DFT results

PbFCl-type SrBrF by r²SCAN → C$_{11}$ 84.6 GPa, C$_{12}$ 27.0 GPa, C$_{13}$ 33.7 GPa, C$_{33}$ 42.7 GPa, C$_{44}$ 28.6 GPa, C$_{66}$ 31.0 GPa [measured: C11 88.7 GPa, C13 35 GPa, C33 53.3 GPa]
RhPdB (Fdd2) by r²SCAN → C$_{11}$ 340 GPa, C$_{12}$ 168 GPa, C$_{13}$ 231 GPa, C$_{22}$ 370 GPa, C$_{23}$ 147 GPa, C$_{33}$ 333 GPa
CaAu2F8 (I422) by r²SCAN → C$_{11}$ 51.6 GPa, C$_{12}$ 31.3 GPa, C$_{13}$ 30.3 GPa, C$_{33}$ 73.8 GPa, C$_{44}$ 22.4 GPa, C$_{66}$ 23.0 GPa
MgNiRh$_2$B (P4/mmm, No. 123) by r²SCAN → C$_{11}$ 403 GPa, C$_{12}$ 98.8 GPa, C$_{13}$ 79.4 GPa, C$_{33}$ 341 GPa, C$_{44}$ 64.6 GPa, C$_{66}$ 89.0 GPa
CaAsSe$_3$ (P1, No. 1) by r2SCAN+rVV10 → C$_{11}$ 44.8 GPa, C$_{12}$ 22.9 GPa, C$_{13}$ 18.0 GPa, C$_{22}$ 35.5 GPa, C$_{23}$ 12.3 GPa, C$_{33}$ 61.9 GPa
Cs$_2$In$_2$(Te$_4$O$_{10}$)(TeO$_3$)$_2$ (P$\bar{1}$, No. 2) by r²SCAN → C$_{45}$ 5.3 GPa, C$_{46}$ -0.4 GPa, C$_{56}$ 0.3 GPa
Ni$_2$PtSn$_4$ (R$\bar{3}$m, No. 166) by r²SCAN → C$_{11}$ 176 GPa, C$_{12}$ 96.8 GPa, C$_{13}$ 73.0 GPa, C$_{33}$ 208 GPa, C$_{44}$ 62.4 GPa, C$_{14}$ -7.0 GPa
Zr2Co12P7 (P-6) by r²SCAN → C$_{11}$ 400 GPa, C$_{12}$ 162 GPa, C$_{13}$ 150 GPa, C$_{33}$ 363 GPa, C$_{44}$ 123 GPa
Ca$_6$PtAg (Amm2, No. 38) by r²SCAN → C$_{44}$ 14.0 GPa, C$_{55}$ 11.1 GPa, C$_{66}$ 18.0 GPa
NH$_4$ZrF$_5$·H$_2$O (P2$_1$/c, No. 14) by r2SCAN+rVV10 → C$_{46}$ 5.7 GPa
AgSnP$_2$Se$_6$ (C2, No. 5) by r2SCAN+rVV10 → C$_{44}$ 7.0 GPa, C$_{55}$ 7.2 GPa, C$_{66}$ 17.8 GPa, C$_{15}$ 0.2 GPa, C$_{25}$ -1.1 GPa, C$_{35}$ -0.9 GPa
LiInGeO$_4$ (Pnma, No. 62) by r²SCAN → C$_{11}$ 184 GPa, C$_{12}$ 67.0 GPa, C$_{13}$ 60.6 GPa, C$_{22}$ 186 GPa, C$_{23}$ 51.3 GPa, C$_{33}$ 204 GPa
Ni$_2$RhBi$_4$ (C2/m, No. 12) by r²SCAN → C$_{44}$ 40.8 GPa, C$_{55}$ 35.3 GPa, C$_{66}$ 46.3 GPa, C$_{15}$ -10.0 GPa, C$_{25}$ 0.0 GPa, C$_{35}$ 9.9 GPa
double perovskite RuNiY2O6 by r2SCAN+U → C$_{11}$ 262 GPa, C$_{12}$ 166 GPa, C$_{13}$ 114 GPa, C$_{22}$ 322 GPa, C$_{23}$ 154 GPa, C$_{33}$ 281 GPa
Hf$_3$ZrAl$_8$ (P3m1, No. 156) by r²SCAN → C$_{11}$ 269 GPa, C$_{12}$ 53.1 GPa, C$_{13}$ 62.1 GPa, C$_{33}$ 248 GPa, C$_{44}$ 97.2 GPa, C$_{14}$ 1.6 GPa
CuSb$_2$F$_{12}$ (P$\bar{1}$, No. 2) by r2SCAN+rVV10 → C$_{44}$ 13.4 GPa, C$_{55}$ 22.1 GPa, C$_{66}$ 14.9 GPa, C$_{14}$ -0.2 GPa, C$_{15}$ -1.3 GPa, C$_{16}$ -1.6 GPa
V$_2$W$_2$Al (C2/m, No. 12) by r²SCAN → C$_{11}$ 339 GPa, C$_{12}$ 148 GPa, C$_{13}$ 110 GPa, C$_{22}$ 337 GPa, C$_{23}$ 118 GPa, C$_{33}$ 380 GPa
Sc$_2$MgIn$_3$ (Cmmm, No. 65) by r²SCAN → C$_{11}$ 105 GPa, C$_{12}$ 46.0 GPa, C$_{13}$ 58.0 GPa, C$_{22}$ 104 GPa, C$_{23}$ 40.2 GPa, C$_{33}$ 96.3 GPa
MnGa2Cl8 (Pc) by r2SCAN+U+rVV10 → C$_{46}$ -0.2 GPa
BaTb$_2$Te$_4$ (Pnma, No. 62) by r2SCAN+rVV10 → C$_{44}$ 27.9 GPa, C$_{55}$ 17.6 GPa, C$_{66}$ 23.0 GPa
HfZr$_2$Ni$_4$Bi$_2$Sb$_2$ (I$\bar{4}$2m, No. 121) by r²SCAN → C$_{11}$ 209 GPa, C$_{12}$ 65.8 GPa, C$_{13}$ 63.3 GPa, C$_{33}$ 200 GPa, C$_{44}$ 56.7 GPa, C$_{66}$ 64.9 GPa
AgAlCr4S8 (F-43m) by r²SCAN → C$_{11}$ 133 GPa, C$_{12}$ 71.5 GPa, C$_{44}$ 43.0 GPa
Ba$_2$CoSbO$_6$ (I4/mmm, No. 139) by r2SCAN+U → C$_{11}$ 228 GPa, C$_{12}$ 32.3 GPa, C$_{13}$ 99.0 GPa, C$_{33}$ 309 GPa, C$_{44}$ 103 GPa, C$_{66}$ 61.6 GPa
SrPdPt$_2$Si$_2$ (P$\bar{3}$m1, No. 164) by r²SCAN → C$_{11}$ 219 GPa, C$_{12}$ 117 GPa, C$_{13}$ 72.8 GPa, C$_{33}$ 130 GPa, C$_{44}$ 44.5 GPa, C$_{14}$ 20.0 GPa
NbPd$_9$Ag$_2$ (P4/mmm, No. 123) by r²SCAN → C$_{11}$ 218 GPa, C$_{12}$ 158 GPa, C$_{13}$ 144 GPa, C$_{33}$ 214 GPa, C$_{44}$ 78.8 GPa, C$_{66}$ 90.4 GPa
Y$_3$ZrAl$_8$ (R3m, No. 160) by r²SCAN → C$_{11}$ 195 GPa, C$_{12}$ 40.5 GPa, C$_{13}$ 45.5 GPa, C$_{33}$ 187 GPa, C$_{44}$ 82.0 GPa, C$_{14}$ 6.7 GPa
Pd3Ga (I4/mcm) by r²SCAN → C$_{11}$ 257 GPa, C$_{12}$ 107 GPa, C$_{13}$ 140 GPa, C$_{33}$ 237 GPa, C$_{44}$ 48.2 GPa, C$_{66}$ 17.9 GPa
Au$_2$AgGa (P4/mmm, No. 123) by r²SCAN → C$_{11}$ 119 GPa, C$_{12}$ 115 GPa, C$_{13}$ 112 GPa, C$_{33}$ 127 GPa, C$_{44}$ 17.9 GPa, C$_{66}$ 15.5 GPa
Ca$_2$VO$_3$ (P$\bar{3}$m1, No. 164) by r2SCAN+U → C$_{11}$ 258 GPa, C$_{12}$ 74.5 GPa, C$_{13}$ 81.3 GPa, C$_{33}$ 242 GPa, C$_{44}$ 104 GPa, C$_{14}$ 17.8 GPa
CoFe$_3$V$_2$(PO$_4$)$_6$ (P1, No. 1) by r2SCAN+U → C$_{44}$ 52.9 GPa, C$_{55}$ 43.3 GPa, C$_{66}$ 52.9 GPa, C$_{14}$ 9.6 GPa, C$_{15}$ -5.0 GPa, C$_{16}$ 6.7 GPa
Y4AuTe3 (Cmmm) by r2SCAN+rVV10 → C$_{44}$ 16.5 GPa, C$_{55}$ 59.6 GPa, C$_{66}$ 20.8 GPa
LaAu3Al4 (P4/mmm) by r²SCAN → C$_{11}$ 164 GPa, C$_{12}$ 70.4 GPa, C$_{13}$ 87.3 GPa, C$_{33}$ 151 GPa, C$_{44}$ 49.1 GPa, C$_{66}$ 29.4 GPa